Boltzmann equation in r2SCAN+rVV10 gives Zn<sub>4</sub>BiSb<sub>7</sub> in P2<sub>1</sub> (temperature: 300) a lattice thermal conductivity (κ<sub>xx</sub> + κ<sub>yy</sub> + κ<sub>zz</sub>)/3 at room temperature (r2SCAN, BTE) of 4.87 W m-1 K-1, a minimum principal component of κ<sub>ph</sub>(300 K) from the BTE at the r²SCAN level of 4.08 W m-1 K-1, a κ<sub>L</sub>,max/κ<sub>L</sub>,min at room temperature (r2SCAN, BTE) of 1.31, a r2SCAN Boltzmann-equation mean phonon linewidth relative to frequency at room temperature of 1.03 % and a coherence fraction κ<sub>C</sub>/(κ<sub>P</sub> + κ<sub>C</sub>) at room temperature from r2SCAN BTE calculations of 1.37 %.

DD-r2SCANH with spin-orbit coupling predicts that Na<sub>3</sub>YBr<sub>6</sub> in P2<sub>1</sub>/c has a calculated band-gap energy of 7.04 eV.

r2SCAN meta-GGA gives the (211) surface of GeSi15C16 in P-42m (remark: may be polar) a surface energy σ of 3.76 J/m2.

HSE06 hybrid DFT predicts that KBaBiUO<sub>7</sub> in Imma has an energy relative to competing phases of -8 meV per atom.

r2SCAN meta-GGA gives Li<sub>4</sub>B<sub>3</sub>C<sub>9</sub> in Amm2 a volume of 8.0 Å³ per atom.

anisotropic Eliashberg theory in r2SCAN predicts that Ni4Si in I4/m has a T<sub>c</sub> (anisotropic Eliashberg, r2SCAN, any SOC correction included) of 0.0 K.

r2SCAN+rVV10 predicts that the (10-13) surface of WSbI in P63mc (remark: may be polar) has a surface energy σ of 0.24 J/m2.

r2SCAN meta-GGA predicts that RuPo<sub>2</sub> in Pa-3 has a K<sub>0</sub> of 100 GPa.

HSE06 hybrid DFT predicts that Lu<sub>7</sub>ThV<sub>5</sub>Re<sub>2</sub>OsB<sub>32</sub> in Pm (remark: the magnetic order is undecided) has a largest atom-resolved magnetic moment of 1.21 μ_B and a J<sub>s</sub> of 0.00 T.

r2SCAN meta-GGA predicts that K<sub>2</sub>HgSn in Cmcm has a K<sub>0</sub> of 15 GPa.

r2SCAN meta-GGA gives LiBTe<sub>2</sub> in I-42d a density of 4.81 g/cm3, an energy relative to competing phases of 174 meV per atom and a crystal binding energy relative to isolated atoms of 3.35 eV/atom.

r2SCAN meta-GGA predicts that RuGaAl in P4/nmm has a volume of 13.8 Å³ per atom.

In experiments on CrB2 (P6/mmm), the volume is 7.82 Å³/atom (diffraction). GGA-PBEsol gives CrB<sub>2</sub> in R-3m a volume of 7.7 Å³ per atom.

HSE06 hybrid DFT gives pyrochlore Bi<sub>2</sub>Ti<sub>2</sub>O<sub>7</sub> (remark: without LO-TO splitting) a highest phonon wavenumber at q = 0 (without LO–TO splitting) of 757 1/cm.

r2SCANh predicts that LuCu3O3 in Im-3 has a calculated band-gap energy of 1.95 eV.

As measured, Al4SiO8 (2:1 mullite, Pbam) has a density of 3.125 g/cm³ (298 K, X-ray diffraction). r2SCAN meta-GGA gives Al4SiO8 in C2/m a density of 3.55 g/cm3, an energy relative to competing phases of 61 meV per atom and a crystal binding energy relative to isolated atoms of 6.40 eV/atom.